{"compound": "tetragonal K₂MgSiS₄", "space_group": "I4̄2m", "method": "MACE-MPA-0 (machine-learned potential)", "E_form [eV/atom]": -1.16}
{"compound": "trigonal HfSSe", "space_group": "P3m1", "system": "-2% biaxial strain in the (0001) plane", "method": "optB88-vdW", "remark": "doubtful: the gap is so narrow that the bands may be crossed or inverted", "calculated electronic band gap [eV]": 0.04}
{"compound": "TiAl3-type VPt₃", "system": "+1% biaxial strain in the (100) plane", "method": "MACE-MPA-0 (machine-learned potential)", "remark": "without LO-TO splitting", "highest-frequency Γ mode without LO–TO splitting [cm⁻¹]": 163}
{"compound": "In2Al2P3As", "space_group": "R3m", "system": "+3% biaxial strain in the (0001) plane", "method": "HSE", "calculated electronic band gap [eV]": 1.54}
{"compound": "Zr2Mo3Cr", "space_group": "R-3m", "method": "HSE", "average volume per atom [Å³ per atom]": 17.2}
{"compound": "orthorhombic LaNiON", "space_group": "Pmmm", "method": "GGA-PBEsol", "near-Fermi-level density of states (DOS, window half-width ≈ 0.4 eV) [states/eV per atom]": 0.592, "highest Γ-point phonon frequency of the simulation cell [cm⁻¹]": 689.5, "mixing energy relative to LaNiO₂ and LaNiN₂ in the P4/mmm structure [meV/atom]": -39.77}
{"compound": "tetragonal Ga₂S₂Te", "space_group": "I4₁md", "method": "PET-OMAD-S (machine-learned potential)", "K0 [GPa]": 28}
{"compound": "chalcostibite CuSbS₂", "system": "-1.6% uniaxial strain along [010]", "method": "HSE", "cell parameter a [Å]": 6.079, "unit-cell edge length b [Å]": 3.746, "c lattice constant [Å]": 14.69, "ρ [g/cc]": 4.954, "average distance from each atom to its closest neighbor [Å]": 2.347, "shortest Cu–neighbor distance in the first coordination shell [Å]": 2.316, "expt.": "CuSbS2 (Pnma): a = 6.018, b = 3.796, c = 14.495 Å (diffraction, on the paper's own axes); unstrained CuSbS2 (chalcostibite, Pnma): density = 5.011 g/cm³ (calculated from X-ray cell)"}
{"compound": "MgZn3O4", "space_group": "P-43m", "system": "at 8 GPa", "method": "GGA-PBEsol", "remark": "without LO-TO splitting", "highest-frequency Γ mode without LO–TO splitting [cm⁻¹]": 576}
{"compound": "cubic VPt₂Al", "space_group": "Fm3̄m", "method": "HSE", "frequency of the lowest Γ-point optical mode (negative values denote imaginary frequencies) [cm⁻¹]": 63.31}
{"compound": "Ag2HgGeTe4", "space_group": "I-42m", "method": "PET-OMAD-S (machine-learned potential)", "remark": "without LO-TO splitting", "highest-frequency Γ mode without LO–TO splitting [cm⁻¹]": 213}
{"compound": "orthorhombic Ti₃Pt₃PbSi₂", "space_group": "Imm2", "method": "PET-OMat-S (machine-learned potential)", "K0 [GPa]": 148}
{"compound": "trigonal BaCa₂S₃", "space_group": "P3̄m1", "method": "PET-OMat-S (machine-learned potential)", "average volume per atom [Å³ per atom]": 26.6}
{"compound": "tetragonal Ca₂Au₂SeTeF₂", "space_group": "P4mm", "method": "vdW-DF3-opt2", "remark": "doubtful: the gap is so narrow that the bands may be inverted", "mh* (harmonic average over directions) [m0]": 0.829}
{"compound": "Hf2V3Pt", "space_group": "R-3m", "system": "-1.5% uniaxial strain along [0001]", "method": "OFR2", "average volume per atom [Å³ per atom]": 15.9}
{"compound": "tetragonal SiSe₂", "space_group": "I4̄2d", "system": "at 6 GPa", "method": "r²SCAN", "average volume per atom [Å³ per atom]": 22.2, "expt.": "SiSe2 (Ibam) at ambient pressure: volume = 28.25 Å³/atom (diffraction)"}
{"compound": "tetragonal ordered In₀.₂Al₀.₈P₀.₂Sb₀.₈", "space_group": "I4̄", "method": "optB86b-vdW", "calculated Eg^dir [eV]": 1.214}
{"compound": "triclinic CdGaAlSSe₃", "space_group": "P1", "method": "PET-MAD-S 1.6+D3(BJ) (machine-learned potential)", "average volume per atom [Å³ per atom]": 24.7}
{"compound": "orthorhombic BaCa₂O₃", "space_group": "Immm", "method": "r2SCAN+rVV10", "remark": "doubtful", "mh* (harmonic average over directions) [m0]": 0.853}
{"compound": "rhombohedral LiFeZr₂O₆", "space_group": "R3", "method": "Hartree-Fock", "isotropic shear modulus μ (Hill approximation) [GPa]": 81.15, "Hill Young's modulus EH [GPa]": 207.3, "C11 [GPa]": 302.2, "C12 [GPa]": 128.0, "C13 [GPa]": 73.51, "C33 [GPa]": 258.1}
{"compound": "cubic Cs₃AuO", "space_group": "Pm3̄m", "method": "BLYP+D3(BJ)", "average volume per atom [Å³ per atom]": 37.2, "expt.": "Cs3AuO (P63/mmc): volume = 37.49 Å³/atom (diffraction)"}
{"compound": "CrB-type NiB", "system": "-1.5% uniaxial strain along [010]", "method": "HISS", "calculated electronic band gap [eV]": 0.00, "expt.": "unstrained NiB (Cmcm): band gap = 0 eV (metallic, no gap)"}
{"compound": "tetragonal BaYNi₂Si₂", "space_group": "P4mm", "method": "GGA-PBEsol", "frequency of the lowest Γ-point optical mode (negative values denote imaginary frequencies) [cm⁻¹]": 94.99, "phonon-limited in-plane resistivity ρab at 300 K [uOhm cm]": 35.42, "300 K lattice-scattering resistivity along c [uOhm cm]": 186.7, "λep": 0.355, "electron mean free path at 300 K [nm]": 4.886}
{"compound": "orthorhombic Tl₄As₃Bi", "space_group": "Amm2", "method": "GGA-PBEsol", "E_form [eV/atom]": 0.20}
{"compound": "tetragonal CaPdAl₆", "space_group": "P4/mmm", "system": "-2.4% biaxial strain in the (001) plane", "method": "SG4", "frequency of the lowest Γ-point optical mode (negative values denote imaginary frequencies) [cm⁻¹]": 106.7}
{"compound": "orthorhombic V₅W₃", "space_group": "Cmmm", "system": "on the lattice of Ta5W3", "method": "rSCAN", "near-Fermi-level density of states (DOS, window half-width ≈ 0.2 eV) [states/eV per atom]": 1.425}
{"compound": "tetragonal Ti₈Hg", "space_group": "I4/mmm", "method": "PET-MAD-S 1.6 (machine-learned potential)", "frequency of the lowest Γ-point optical mode (negative values denote imaginary frequencies) [cm⁻¹]": 109.9}
{"compound": "trigonal SrIn₂H₂", "space_group": "P3̄m1", "method": "GGA-PBEsol", "ρ [g/cc]": 5.657, "average distance from each atom to its closest neighbor [Å]": 2.065, "cell parameter a [Å]": 4.775, "c lattice constant [Å]": 4.747, "avg. 1NN shell distance (In site) [Å]": 1.889}
{"compound": "rhombohedral C₂GeSi₂", "space_group": "R3̄m", "method": "GGA-PBEsol", "average volume per atom [Å³ per atom]": 13.3}
{"compound": "tetragonal Ag₂LaSi₂", "space_group": "P4/mmm", "method": "r²SCAN", "bulk resistivity at room temperature [uOhm cm]": 15.0}
{"compound": "tetragonal YMn₂Ge₂", "space_group": "I4/mmm", "method": "GGA-PBEsol", "cell parameter a [Å]": 3.887, "c lattice constant [Å]": 10.66, "ρ [g/cc]": 7.097, "average distance from each atom to its closest neighbor [Å]": 2.517, "average distance between Mn and its 4 nearest neighbours [Å]": 2.388, "expt.": "a = 3.984 Å (293 K, neutron powder diffraction), density = 6.63 g/cm³ (ThCr2Si2 type, powder, 293 K, from lattice constants, neutron diffraction)"}
{"compound": "tetragonal VNO", "space_group": "I4₁md", "method": "MS0", "calculated Eg^dir [eV]": 0.780}